Tl3InTe4 [I-42m], temperature: 600, bands: hse06, carriers: electrons, doping: 19; AMSET without the carriers' screening of phonons (r2SCAN's bands fitted to HSE06's, with spin-orbit coupling); S (AMSET, n$_e$ = 10¹⁹ cm⁻³, T = 600 K) -267 μV K⁻¹; AMSET power factor at 600 K and optimal electron doping 13.3 μW/(cm K²); AMSET-calculated best-axis power factor (PF) at 600 K, maximized over electron concentration 17.5 μW/(cm K²); n-type power factor anisotropy at 600 K (AMSET, best-axis peak over worst-axis value at the same doping) 1.6; peak n-type ZT at 600 K with an assumed lattice thermal conductivity 0.56
KCuMgSiS4 [Pc], (110) surface; DFT-r2SCAN; surface energy 0.32 J/m2
CsPaO3 [Pm-3m]; DFT-r2SCAN; Raman efficiency of the most intense line above 50 cm⁻¹ 0.0 10⁻⁹ per cm and steradian; total Raman dS/dΩ (non-LO modes with ω > 50 cm⁻¹) 0.0 10⁻⁹ per cm and steradian; maximum zone-center phonon frequency without the nonanalytic correction 326 cm-1
Sc6SbO12 [R-3]; DFT-r2SCAN; formation energy from the elements -3.31 eV per atom
hexagonal BaNiO3 [P63cm], temperature: 300; DFT-HSE06; HSE06 BTE lattice thermal conductivity κ$_L$ in the best-conducting direction at 300 K 39.14 W m⁻¹ K⁻¹; average lattice thermal conductivity without isotope scattering at 300 K from the Boltzmann transport equation using HSE06 16.20 W m⁻¹ K⁻¹; fractional four-phonon scattering rate Γ$_4$/Γ$_{tot}$ of heat-carrying phonons at 300 K from the HSE06 Boltzmann transport equation (BTE) 9.0 %; HSE06 BTE mean free path Λ$_{50}$ at 50% thermal conductivity accumulation at 300 K 19.1 nm; κ$_L$ along a at 300 K (HSE06, BTE) 2.38 W m⁻¹ K⁻¹; bb component of the lattice thermal conductivity tensor at 300 K (BTE with HSE06 force constants) 2.38 W m⁻¹ K⁻¹
LaCoTeO6 [P312]; DFT-HSE06; calculated band gap 4.51 eV
Rb6BaSnNb6O21 [R3]; DFT-r2SCAN; maximum longitudinal piezoelectric constant e$_{33}$ 6.86 C/m2; maximum longitudinal piezoelectric strain coefficient 186.6 pC/N; maximum longitudinal piezoelectric voltage coefficient 112.8 mV m/N; highest piezoelectric charge constant in shear 371.1 pC/N; d$_h$ 24.1 pC/N; highest piezoelectric coupling k² for thickness-longitudinal vibration 52.4 %
orthorhombic HgSn$_6$(113) [Cmcm]; r2SCAN+rVV10; surface energy 0.65 J/m2
LiSrCuSiS4 [Pc]; DFT-r2SCAN (remark: without LO-TO splitting); maximum zone-center phonon frequency (no LO-TO splitting) 540 cm-1
rhombohedral HfAs$_2$S$_2$ [R$\bar{3}$m], temperature: 300; Boltzmann equation in the hybrid HSE06+D3; average phonon broadening relative to mode frequency at 300 K from the BTE with the HSE06 hybrid functional 2.20 %; HSE06 BTE fraction of phonon thermal conductivity arising from intermode tunneling at 300 K 0.00 %
Cu13Al2SnS16 [Pmm2]; r2SCAN, from the optical spectrum; ħω_p (Drude) 2.35 eV
tetragonal MoO$_2$ (molybdenum dioxide) [I4/m]; r2SCAN+U (remark: the magnetic order is undecided); net magnetization 0.00 Bohr magnetons per atom
rhombohedral RhIrSe$_3$ [R3c], wavelength: 980, thickness: 1500, diameter: 20, bias: 2, gap: HSE06, bands: hse06; a photodiode's simulation (drift-diffusion, with HSE06's gap and carriers and r2SCAN+rVV10's spectrum); photodetector bandwidth 18.99 GHz; QE at 980 nm 100 %; bandwidth-efficiency product 18.99 GHz; saturation photocurrent per unit area 1944.8 A/cm²
hexagonal SrHgZn$_4$(11$\bar{2}$2) [P$\bar{6}$m2]; DFT-r2SCAN; surface energy 0.83 J/m2
Li2Ni3O5 [R-3m]; DFT-r2SCAN; formation energy from the elements -1.45 eV per atom
thortveitite (scandium disilicate) [C2/m]; HSE06 with spin-orbit coupling where it matters, averaged at 300 K; average hole effective mass (HSE06) 3.51 m₀
Rh3InBi2 [P6/mmm]; rev-vdW-DF2; density ρ 11.05 g/cm^3; energy relative to the most stable decomposition products 126 meV per atom; total DOS at the Fermi energy 0.45 per eV per atom
orthorhombic AlBr (aluminum monobromide) [Cmcm]; a fit to the RPA's screening (on r2SCAN's bands); screening wavenumber 1.08 Å⁻¹
orthorhombic MgZnAs$_2$ [Pca2$_1$]; G0W0@r2SCAN (with r2SCAN's spin-orbit coupling added); calculated G0W0+SOC direct band gap 1.11 eV; smallest vertical gap minus band gap by single-shot GW including spin-orbit effects 0.00 eV
monoclinic NbNi$_4$P$_{16}$ [C2/c]; r2SCAN+rVV10; ħω_p (max) 2.01 eV; plasma frequency anisotropy ω$_p$,max/ω$_p$,mid 1.2
trigonal Mn$_3$Ni$_2$Cu(11$\bar{2}$0) [P$\bar{3}$m1]; DFT-r2SCAN; surface energy 1.78 J/m2
W4Al3B4 [Immm]; r2SCAN+rVV10, Reuss's bound at 300 K; Reuss bulk modulus K$_R$ at 300 K (r2SCAN) 250.2 GPa
monoclinic ZrBi$_3$N [P2/m]; DFT-r2SCAN; density ρ 9.23 g/cm^3; energy relative to the most stable decomposition products 52 meV per atom; atomization energy per atom 4.19 eV per atom; total DOS at the Fermi energy 0.20 per eV per atom
4H-InSb [P63mc]; r2SCAN+rVV10; cell volume per atom 34.6 Å³ per atom; vs experiment: InSb (F-43m): volume = 33.98 Å³/atom (diffraction)
La2Ga3AlN6 [P1]; DFT-r2SCAN (remark: without LO-TO splitting); maximum zone-center phonon frequency (no LO-TO splitting) 723 cm-1
MgS [P42/mnm], temperature: 300, mass of: Mg, mass: 54.9; Boltzmann equation in PET-MAD, on a structure that the potential relaxed and DFT didn't, with Mg's mass set to 54.9; κ$_C$/(κ$_P$ + κ$_C$) at T = 300 K (MLIP-based phonon BTE, mass substitution on one element) 0.77 %; MLP-BTE ratio of four-phonon to total scattering for heat-conducting modes at T = 300 K, with the mass of one atomic species altered 9.9 %; Λ$_{50}$ at 300 K (phonon BTE, MLIP, mass of one element changed) 71.3 nm; a-axis lattice thermal conductivity at 300 K (BTE, machine-learned potential, atomic mass of one element modified) 13.68 W m⁻¹ K⁻¹; κ$_L$ along b at 300 K (BTE, MLIP, one element's mass modified) 13.68 W m⁻¹ K⁻¹; phonon thermal conductivity in the c direction at 300 K from the Boltzmann transport equation using a machine-learned interatomic potential, with one element's mass altered 18.25 W m⁻¹ K⁻¹
orthorhombic WPd$_2$ [Immm]; DFT-r2SCAN; formation energy from the elements -0.04 eV per atom
NF3 [Pnma], (021) surface; r2SCAN+rVV10; surface energy 0.10 J/m2
Hg2Hf7O16 [R-3]; DFT-HSE06; calculated band gap 3.18 eV
rhombohedral CaGa$_2$Si$_2$As$_2$ [R$\bar{3}$m]; a fit to the RPA's screening (on r2SCAN's bands); screening wavenumber 1.21 Å⁻¹
orthorhombic AlGe$_2$Si$_2$As [Pmn2$_1$]; r2SCAN+rVV10; density ρ 3.86 g/cm^3; energy relative to the most stable decomposition products 31 meV per atom
triclinic Rb$_4$LiSn$_8$TeBr$_3$Cl$_{16}$ [P1]; HSEsol, of the electrons alone, at long wavelengths; Δn 0.325; refractive index n 2.002